First-principles data

[GGA-PBEsol] D03 Fe3Ge, uniaxial strain ε = +1.5% along [111]: density of states within about 0.2 eV of the Fermi level = 0.766 states/eV per atom, mean Fermi velocity = 2.732 10⁵ m/s, spin polarisation near the Fermi level = -22.19 %, largest spin moment on one atom = 2.530 μB, magnetocrystalline anisotropy (positive for an easy axis) = -0.001 meV/atom, magnetocrystalline anisotropy per volume (positive for an easy axis) = -0.008 MJ/m³ [experimental value: unstrained Fe3Ge (Pm-3m): ordered moment 2.2 μB (for Fe, magnetization and Mossbauer spectroscopy)]